Computed values

Calculations on cubic HoIr (space group Pm-3m, no. 221) with B3LYP (remark: 4f moments left out) yield a spin magnetic moment of Ir of 0.28 μB.
With revPBE+D3, we obtain for ZrIr (space group Pm-3m) a spin magnetic moment of Ir of 0.00 μB.
Calculations on Na2IrO3 (space group C2/m) with SCAN yield a spin magnetic moment of Ir of 0.45 μB. In the lab, Na2IrO3 (C2/m) shows an ordered moment of 0.22 μB (for Ir, zigzag order, neutron diffraction).
Calculations on B2 YIr (space group Pm-3m, no. 221) with r²SCAN+D3 yield a spin magnetic moment of Ir of 0.20 μB.
With RPBE, we obtain for rutile iridium(IV) oxide a spin magnetic moment of Ir of 0.00 μB.
With DFT-PBEsol, we obtain for cubic barium iridium trioxide (BaIrO3) (space group Pm-3m, no. 221) a spin magnetic moment of Ir of 0.00 μB.
Calculations on orthorhombic calcium iridate (CaIrO3) (space group Cmcm, no. 63) with MS2 yield a spin magnetic moment of Ir of 0.41 μB.
With vdW-DF2, we obtain for honeycomb lithium iridate a spin magnetic moment of Ir of 0.00 μB. In the lab, it shows an ordered moment of 0.4 μB (for Ir, 5.9 K, neutron powder diffraction).